Calculated properties

formula; symmetry; system; experiment; functional; remark; result
In2GaAlO6; R3, rhombohedral; -; -; DFT-PBEsol; without LO-TO splitting; ω_max(Γ) 650 cm-1
PbAl2HfO6; P4/mmm; -; -; revPBE; -; volume 10.7 A^3/atom
pyrochlore lutetium hafnate; -; -; -; DFT-PBE; -; theoretical band gap 2.69 eV
TlAuSnF6; P3m1; -; -; AM05; -; volume 16.0 A^3/atom
galena (lead sulfide); Fm-3m, cubic; -; Poisson's ratio = 0.28 (300 K, ultrasonic pulse-echo), longitudinal speed of sound = 3450 m/s (300 K, ultrasonic pulse-echo), transverse speed of sound = 2.05 km/s (from the shear modulus and density), Debye temperature = 227 K (cubic, single crystal); rev-vdW-DF2; -; "ν (Hill average) 0.265; polycrystalline longitudinal sound velocity 3.633 km/s; v_t (polycrystal) 2.056 km/s; elastic Debye temperature θ_D 228.3 K"
monoclinic indium monoselenide; -; -; -; PBE+D3(BJ); -; volume 25.7 A^3/atom
Cd5MgS5Se; P3m1, trigonal; -; -; DFT (LDA); doubtful: it includes the strain energy of another functional's geometry; formation energy per atom -0.79 eV atom⁻¹
hafnium titanate; P21, monoclinic; +2% uniaxial strain along [001]; -; DFT-PBEsol; -; "strain energy E_s 2.829 meV atom⁻¹; uniaxial normal stress (compression negative) 4.713 GPa"